Computed values

SrAlGeF [P3m1, trigonal], temperature: 300 | r2SCAN | lattice thermal conductivity along the most conductive direction at 300 K (BTE, r2SCAN) 4.83 W m-1 K-1 | isotopically pure average lattice thermal conductivity at 300 K (r2SCAN, BTE) 4.64 W m-1 K-1 | 4ph scattering rate Γ$_{4ph}$ normalised by the total rate for heat-carrying modes at 300 K (BTE with r2SCAN force constants) 10.7 % | Λ$_{50}$ at 300 K (phonon BTE, r2SCAN) 33.0 nm | r2SCAN-BTE κ$_{l}$ ∥ a at 300 K 4.83 W m-1 K-1 | b-axis lattice thermal conductivity at 300 K from the Boltzmann transport equation with r2SCAN 4.83 W m-1 K-1
Zr$_{5}$Bi [Cmmm, orthorhombic] | r2SCAN | mass per unit volume 7.89 g/cm3 | energy above the lowest-energy combination of other phases 54 meV per atom | cohesion energy 5.28 eV/atom | density of states at the Fermi energy 0.99 per eV per atom
cubic perovskite BaZrO$_{3}$ | G0W0 from r2SCAN, with spin-orbit coupling where it matters, averaged at 300 K, over all directions | mean G₀W₀ electron effective mass 0.573 mₑ
Mg$_{4}$CdS$_{5}$ [R3m, rhombohedral] | Boltzmann equation in the hybrid HSE06 | coherence (tunnelling) conductivity normalised to total κ$_{L}$ at 300 K (HSE06 + BTE) 0.94 % | ratio of largest to smallest principal lattice thermal conductivity at 300 K from the phonon Boltzmann equation at the HSE06 level 3.55 | smallest eigenvalue of κ$_{lat}$ (HSE06, phonon BTE, T = 300 K) 5.44 W m-1 K-1 | HSE06 mean relative line width of the phonon modes at 300 K from the Peierls-Boltzmann equation 0.85 % | Tr(κ$_{ph}$)/3 at 300 K at the HSE06 level 14.7 W m-1 K-1
GeVO$_{2}$ [R$\bar{3}$m, rhombohedral], (0001) facet | r2SCAN | work function Φ 4.32 eV
MgZn$_{2}$O$_{3}$ [Cmc2$_{1}$, orthorhombic] | r2SCAN's bands fitted to HSE06's (with spin-orbit coupling) | bandgap of the input band structure (HSE06 with SOC) 3.43 eV
ZrAgZn [P6$_{3}$/mmc, hexagonal] | r2SCAN | phonon-limited resistivity at 300 K along the most conductive direction (r2SCAN) 14.61 uOhm cm
Sc$_{3}$As$_{2}$Se [Immm, orthorhombic] | r2SCAN | intrinsic resistivity at 300 K 16.9 uOhm cm
CsCo$_{3}$O$_{6}$ [C2/m, monoclinic] | r2SCAN | mass per unit volume 4.70 g/cm3 | energy above the lowest-energy combination of other phases -15 meV per atom | cohesion energy 4.57 eV/atom
Th$_{3}$N$_{4}$ [R$\bar{3}$m, rhombohedral] | r2SCAN+rVV10 | volume 16.8 A^3/atom [measured: volume = 16.96 Å³/atom (diffraction)]
Fe$_{2}$Zn [P$\bar{3}$m1, trigonal] | r2SCAN+rVV10, for the best-conducting or the mean polarisation (remark: above a zero of ε1 at 5.23 eV that is too damped to count) | lowest plasmon energy for the most conductive or the average polarisation 15.35 eV
CaSn$_{2}$P$_{2}$ [P6$_{3}$/mmc, hexagonal] | r2SCAN+rVV10 | volume 28.7 A^3/atom
Na3CuFe2O6 [C2/m] | r2SCAN+U | calculated E$_{g}$ 0.83 eV
Y$_{3}$Au$_{3}$Sb$_{4}$ [I$\bar{4}$3d, cubic] | PBEsol, on the structure from r2SCAN0, of the electrons alone, at long wavelengths | refractive index n (PBEsol) 5.097 | Δn (PBEsol) 0.000
Ba3CeTe7 [Imm2] | r2SCAN+rVV10 | mass per unit volume 5.77 g/cm3 | energy above the lowest-energy combination of other phases 61 meV per atom | cohesion energy 4.12 eV/atom
Sr2Zr7O16 [R-3], temperature: 300, mass of: Sr, mass: 137.3 | Boltzmann equation in r2SCAN, with Sr's mass set to 137.3 | relative coherence contribution to the lattice thermal conductivity at 300 K (BTE, r2SCAN, one element's mass changed) 14.00 % | relative weight of four-phonon processes in the scattering of heat-conducting phonons at 300 K after changing the mass of one atomic species (r2SCAN Boltzmann transport) 4.0 % | phonon mean free path at 50% cumulative lattice thermal conductivity at 300 K (BTE, r2SCAN, one element's mass changed) 40.8 nm | κ$_{ph}$,a (300 K, r2SCAN BTE, modified mass for one atomic species) 4.67 W m-1 K-1 | phonon thermal conductivity along the b axis at T = 300 K from r²SCAN Boltzmann transport calculations with the mass of one atomic species modified 4.67 W m-1 K-1 | phonon thermal conductivity in the c direction at 300 K from the BTE with r2SCAN force constants and one element assigned a different mass 5.42 W m-1 K-1